Calculated properties

revPBE run on InGaNAs (R3m), +2% biaxial strain in the (11-20) plane finished: volume = 20.5 Å³/atom
PBE+D3(BJ) run on W2MoReSe8 (P3m1), -0.75% biaxial strain in the (10-10) plane finished: volume = 19.3 Å³/atom
PBE run on B20 RuSi, biaxially strained by +1.5% in the (001) plane finished: volume = 13.5 Å³/atom
PBE+D3(BJ) run on MgBrI (No. 156), ε_[11-20] = -0.8%, uniaxial finished: computed band gap = 3.21 eV
PBE+D3(BJ) run on ordered SnSe1.5Te0.5 (No. 164), cell parameters taken from Pt2Se3Te finished: computed band gap = 0.00 eV
r2SCAN+D3(BJ) run on ordered PtSe1.75Te0.25 (No. 8), under biaxial strain of -2.4% in the (001) plane, other dimensions fixed finished: computed band gap = 0.00 eV
RPBE run on CsLiMoSe4 (F-43m) (remark: without LO-TO splitting) finished: highest zone-center phonon = 341 cm-1
PET-OMat-S (machine-learned potential) run on MnCdSe2 (No. 12), biaxially strained by +0.5% in the (010) plane finished: volume = 22.2 Å³/atom
PET-MAD-S 1.6 (machine-learned potential) run on hexagonal La2O3 (No. 164), +2% [1-100] uniaxial strain, lateral dimensions fixed finished: energy relative to the unstrained cell = 3.905 meV/atom, uniaxial stress, positive in tension = 3.717 GPa
GLLB-SC run on ordered Ba0.5Ca0.5TiO3 (No. 123), under biaxial strain of +4.5% in the (110) plane, other dimensions fixed finished: computed band gap = 3.43 eV
PET-OMAD-S (machine-learned potential) run on ordered SnS0.5Se0.5 (No. 166) finished: lowest optical phonon at the zone centre (negative if imaginary) = 30.72 cm⁻¹
HSE06@PBE run on Ta2O5 (No. 139), under an applied pressure of 7.5 GPa finished: computed smallest direct gap = 3.605 eV [experimental value: Ta2O5 (Amm2) at ambient pressure: band gap = 4.0 eV (powder, diffuse reflectance)]
GFN1-xTB (tight binding) run on SiC (No. 186), biaxially strained by -0.8% in the (0001) plane finished: electron effective mass = 0.58 m_e [experimental value: unstrained SiC (α, P63mc): electron mass = 0.6 m_e (averaged effective mass)]
PBE+D3(BJ) run on PtSb2 (No. 164) finished: bulk modulus = 81 GPa
HSE06 run on BiAgO2 (No. 15), cell parameters taken from NaBiO2 finished: computed smallest direct gap = 1.643 eV
rev-vdW-DF2 run on SbTaAs2F2 (No. 187) finished: density of states within about 0.2 eV of the Fermi level = 0.281 states/eV per atom
LAK run on Ta3Si5 (No. 47) finished: computed band gap = 0.00 eV
HSE06 run on SnWS4 (P-6m2) (remark: doubtful: the step to a band edge, which was taken from another method's bands, may not hold here) finished: computed band gap = 0.53 eV
PBE+U run on ZrCo2PbO6 (No. 123) (remark: doubtful) finished: largest spin moment on one atom = 1.982 μB
LDA run on Zn2Cd3CaS6 (No. 156) finished: electron effective mass = 0.16 m_e
LDA run on ordered W0.5Mo0.5O3 (No. 123), under an applied pressure of 2.5 GPa finished: volume = 13.4 Å³/atom
PET-MAD-S 1.6 (machine-learned potential) run on trirutile-type TiLi2F6, biaxially strained by -3% in the (001) plane (remark: without LO-TO splitting) finished: highest zone-center phonon = 706 cm-1
rev-vdW-DF2 run on ordered Hf0.25Zr0.75O2 (No. 38), ε_[010] = +0.75%, uniaxial finished: computed smallest direct gap = 4.172 eV
PBEsol run on ordered Ga0.5Al0.5N (No. 8) finished: volume = 10.9 Å³/atom